DFT results

We ran SevenNet-l3i5 (machine-learned potential) on Cs2CaClI3 [Immm] and found that its lowest optical phonon frequency at Γ (imaginary shown as negative) is 13.30 cm-1.
When neutral O at an interstitial site (O<sub>i</sub>) in TaSn<sub>3</sub>SSe<sub>7</sub> [Pm] (24-atom supercell) is calculated with r²SCAN+D3(BJ), the DOS within ~0.4 eV of E<sub>F</sub> is 0.169 states/eV per atom.
We ran r²SCAN-L on a neutral H interstitial in MgIrP [Pnma] (24-atom cell) and found that its DOS within ~0.4 eV of E<sub>F</sub> is 0.345 states/eV per atom.
We ran r²SCANh on chalcopyrite MgSiAs2 [I-42d] and found that its calculated largest E<sub>g</sub> near the Fermi energy is 1.968 eV and its calculated energy gap between occupied and unoccupied states is 1.968 eV. Experimentally, it has a band gap of 1.83 eV.
When HfMoSn2Se8 [C2/m] is calculated with rev-vdW-DF2, the magnetic moment is 0.05 μB/atom.
When Cu<sub>3</sub>TaSSe<sub>3</sub> [R3m] is calculated with DFT-HSE06, the directional harmonic mean hole mass ⟨1/m<sub>h</sub>*⟩⁻¹ is 0.586 mₑ.
When AlIn3Ge4O14 [R-3m] is calculated with TM, the cell volume per atom is 10.3 Å3/atom.
We ran HSE06+D3(BJ) on InGa<sub>3</sub>TeSe<sub>3</sub> [P3m1] and found that its calculated largest E<sub>g</sub> near the Fermi energy is 1.184 eV and its calculated energy gap between occupied and unoccupied states is 1.184 eV.
We ran DFT-PBEsol on Rh<sub>2</sub>Pd<sub>7</sub> [P-31m] and found that its DOS within ~0.2 eV of E<sub>F</sub> is 2.021 states/eV per atom, its Voigt–Reuss–Hill shear modulus is 73.56 GPa, its polycrystalline Young's modulus (Hill) is 198.8 GPa, its elastic stiffness constant C<sub>11</sub> is 338.0 GPa, its elastic stiffness constant C<sub>12</sub> is 178.9 GPa and its elastic stiffness constant C<sub>13</sub> is 155.4 GPa.
We ran HISS on Cs substituting for Rb in Rb2NaHgF6 [I4/m] (10% Cs) (remark: doubtful: the average over energy may be far from the value at the Fermi level itself, and can even change the other way) and found that its DOS within ~0.4 eV of E<sub>F</sub> is 0.228 states/eV per atom.
We ran DFT-PBEsol on a Mo-on-vanadium substitution (Mo<sub>V</sub>) in Cu<sub>3</sub>VS<sub>4</sub> [I-42m] (1 of 4 replaced) and found that its substitution energy is 1.17 eV.
When a neutral C-site vacancy (V<sub>C</sub>) (site 4 of 4) in Ti<sub>5</sub>NbAl<sub>2</sub>C<sub>4</sub> [P3m1] (48-site supercell, all Δμ = 0 relative to the elemental phases) is calculated with DFT-r2SCAN, the E<sub>form</sub> is 2.65 eV.
When Mn substituting for Bi (site 2 of 3) in Bi2Te [P-3m1] (1 in 24) is calculated with LAK (remark: doubtful: the moment doesn't fit the electron count, so bands are partly filled on this k-mesh), the net spin magnetisation per cell is 4.445 μ_B and the maximum site-projected spin moment is 4.381 μ_B.
When a B-on-O substitution (B<sub>O</sub>) in La<sub>5</sub>Si<sub>3</sub>O [P6<sub>3</sub>/mcm] (1 of 4 replaced) is calculated with BLYP (remark: doubtful: it includes the strain energy of another functional's geometry), the substitution energy is 6.41 eV.
When the (010) surface of Sc4CoSb [C2/c] (12.2 Å film) is calculated with DFT-HSE06, the vacuum work function is 3.38 eV.
When MgNiO3 [R-3] is calculated with DFT-HSE06, the calculated band-gap energy is 3.10 eV.
We ran v2-sregTM on the (110) facet of CdTe [Pnma] (slab thickness = 7.9 Å) and found that its calculated lowest direct band-gap energy E<sub>dir</sub> is 1.655 eV. As measured, bulk CdTe (F-43m) has a band gap of 1.56 eV (0 K).
We ran DFT-PBEsol on the (10-11) facet of Hf<sub>5</sub>N<sub>4</sub> [R-3m] (slab thickness = 11.0 Å) (remark: doubtful: the cells may differ in a second way, such as a distortion that only some of them made, so their differences needn't come from the stated change) and found that its DOS within ~0.2 eV of E<sub>F</sub> is 0.476 states/eV per atom.
When a P-on-Se substitution (P<sub>Se</sub>) (next to 4 Cd) in BeCd<sub>4</sub>Se<sub>5</sub> [I-4] (1 of 15 replaced) is calculated with DFT-PBEsol, the calculated largest E<sub>g</sub> near the Fermi energy is 0.933 eV and the calculated energy gap between occupied and unoccupied states is 0.000 eV.
When a Ba-on-Sr substitution (Ba<sub>Sr</sub>) in SrNbNO<sub>2</sub> [P4mm] (1 of 8 replaced) is calculated with r²SCAN+SOC, the substitution energy is 0.09 eV.
When Sr<sub>2</sub>PrSbO<sub>6</sub> [P2<sub>1</sub>/c] is calculated with DFT-PBEsol, the maximum site-projected spin moment is 1.793 μ_B.
We ran r²SCAN+D3(BJ) on a Hg-on-In substitution (Hg<sub>In</sub>) in zincblende InAs [F-43m] (1 of 16 replaced) (remark: doubtful) and found that its substitution energy is 1.49 eV.
When a Bi-on-Mo substitution (Bi<sub>Mo</sub>) (3-fold site) in MoReS<sub>3</sub>Te [Pm] (1 of 4 replaced) is calculated with r²SCAN+rVV10, the DOS within ~0.4 eV of E<sub>F</sub> is 0.374 states/eV per atom.
When neutral Li at an interstitial site (Li<sub>i</sub>) in Mg<sub>3</sub>In<sub>2</sub>SnO<sub>8</sub> [Cm] (28-site supercell, all Δμ = 0 relative to the elemental phases) is calculated with DFT-r2SCAN, the E<sub>form</sub> is 0.07 eV.